{"formula": "Ti3Pb", "sg": "No. 63", "xc": "PBEsol", "cell volume per atom [Å³ per atom]": 17.9}
{"formula": "HfPtSe2Te2", "sg": "No. 12", "xc": "rev-vdW-DF2", "mean distance d_avg of the 6 nearest atoms from the Pt site [Å]": 2.686}
{"formula": "CuCr5Se8", "sg": "No. 216", "case": "under biaxial strain of +1.2% in the (001) plane", "xc": "PBEsol", "N(E) within ~0.4 eV of EF [states/eV per atom]": 0.300, "spin polarisation in the vicinity of the Fermi level [%]": 92.15, "maximum local spin moment [μ_B]": 3.302, "strain-induced change in total energy [meV/atom]": 1.278, "avg. in-plane stress (+ = tension) [GPa]": 0.820}
{"formula": "LiNbO3-type zinc metagermanate", "xc": "LDA", "median energy of optical transitions [eV]": 9.117}
{"formula": "YSc2In2N5", "sg": "No. 160", "xc": "LAK", "cell volume per atom [Å³ per atom]": 12.9}
{"formula": "AlW4Mo5", "sg": "No. 123", "xc": "MACE-MPA-0 (machine-learned potential)", "lowest optical-branch frequency at the BZ center (negative for an imaginary mode) [cm⁻¹]": 53.79}
{"formula": "UPd2Ga3", "sg": "No. 191", "xc": "LDA+SOC", "remark": "not the ground state", "N(E) within ~0.2 eV of EF [states/eV per atom]": 1.310, "maximum local spin moment [μ_B]": 1.426, "maximum absolute site-resolved orbital moment m_orb [μ_B]": 2.477, "experimental value": "UPd2Ga3 (BaB2Pt3 type, P63/mmc): ordered moment = 0.5 μB (for U, neutron diffraction)"}
{"formula": "CaCuAuSn2", "sg": "No. 13", "xc": "HSE06", "N(E) within ~0.4 eV of EF [states/eV per atom]": 0.322}
{"formula": "rhombohedral double perovskite Ba2BiTaO6", "case": "at 9 gigapascals", "xc": "HSE06@PBE", "theoretical band-gap energy [eV]": 3.43, "experimental value": "Ba2BiTaO6 (R-3): band gap = 3.2 eV (film, 40 nm, optical absorption)"}
{"formula": "Ba2SrCdTe4", "sg": "No. 74", "case": "Imma-type order, 46% pairs of dissimilar atoms", "xc": "PBEsol", "total energy with respect to the P2/m-ordered phase [meV/atom]": 0.137}
{"formula": "PdSn4", "sg": "No. 68", "case": "+3% uniaxial deformation along [100]", "xc": "r²SCAN", "cell volume per atom [Å³ per atom]": 24.4, "experimental value": "unstrained PdSn4 (Ccce): volume = 23.55 Å³/atom (diffraction)"}
{"formula": "V3Cu", "sg": "No. 65", "xc": "HSE06", "N(E) within ~0.2 eV of EF [states/eV per atom]": 0.651, "average Fermi velocity [10⁵ m/s]": 4.601}
{"formula": "ScSeCl", "sg": "No. 59", "xc": "HSE06+D3", "strong-absorption edge at α = 10 × 10⁴ cm⁻¹ [eV]": 3.485, "reflectance (589 nm) [%]": 17.39, "589 nm refractive index": 2.430, "589 nm extinction coefficient": 0.000, "193 nm refractive index": 2.135, "193 nm extinction coefficient": 1.097}
{"formula": "Pt6Cu3AlIn2", "sg": "C2/m", "xc": "PET-OMat-S (machine-learned potential)", "lowest optical-branch frequency at the BZ center (negative for an imaginary mode) [cm⁻¹]": 52.15}
{"formula": "CoPtNi2Si4", "sg": "No. 107", "case": "under biaxial strain of -2.4% in the (001) plane", "xc": "r²SCAN", "unit cell dimension a [Å]": 3.572, "c-axis length [Å]": 14.69, "D_calc [g/cm^3]": 8.572, "nearest-neighbor distance averaged over all atoms [Å]": 2.288, "shortest center-to-vertex distance in the Ni coordination polyhedron [Å]": 2.273, "longest Ni bond length in the first coordination shell [Å]": 2.275}
{"formula": "NbW", "sg": "No. 65", "xc": "mBEEF", "cell volume per atom [Å³ per atom]": 16.3}
{"formula": "Ba2IrO4", "sg": "No. 139", "case": "+2% biaxial strain parallel to (001), zero out-of-plane strain", "xc": "MS-B86bl", "theoretical band-gap energy [eV]": 0.00, "experimental value": "Ba2IrO4 (I4/mmm): band gap = 0.11 eV (film, 295 K, optical absorption edge)"}
{"formula": "Mo3S4Se2", "sg": "No. 8", "case": "at 2 gigapascals", "xc": "rev-vdW-DF2", "cell volume per atom [Å³ per atom]": 17.9}
{"formula": "CaTi2O4", "sg": "No. 63", "case": "+4.5% [100]/[001] shear strain", "xc": "PBEsol+DMFT", "highest long-lived on-site d-electron moment in the paramagnetic (PM) phase [μ_B]": 0.223, "highest instantaneous on-site magnetic moment of the d electrons [μ_B]": 1.335, "quasiparticle mass enhancement 1/Z": 1.447}
{"formula": "VRu8", "sg": "No. 139", "xc": "HSE06", "N(E) within ~0.2 eV of EF [states/eV per atom]": 0.906}
{"formula": "NaClF", "sg": "No. 139", "case": "+1.6% biaxial strain parallel to (110), zero out-of-plane strain", "xc": "SCAN0", "theoretical smallest direct gap [eV]": 4.792}
{"formula": "Cu2AuSn", "sg": "No. 160", "case": "at 2.5 gigapascals", "xc": "EV93", "N(E) within ~0.2 eV of EF [states/eV per atom]": 0.231}
{"formula": "Mg3HgZnS5", "sg": "No. 160", "case": "under biaxial strain of +1.5% in the (11-20) plane", "xc": "SevenNet-l3i5 (machine-learned potential)", "cell volume per atom [Å³ per atom]": 23.7}
{"formula": "TbPtC2", "sg": "No. 38", "case": "+2% uniaxial deformation along [100]", "xc": "PET-OMat-S (machine-learned potential)", "strain-induced change in total energy [meV/atom]": 2.617, "σ (uniaxial, tension positive) [GPa]": 2.948}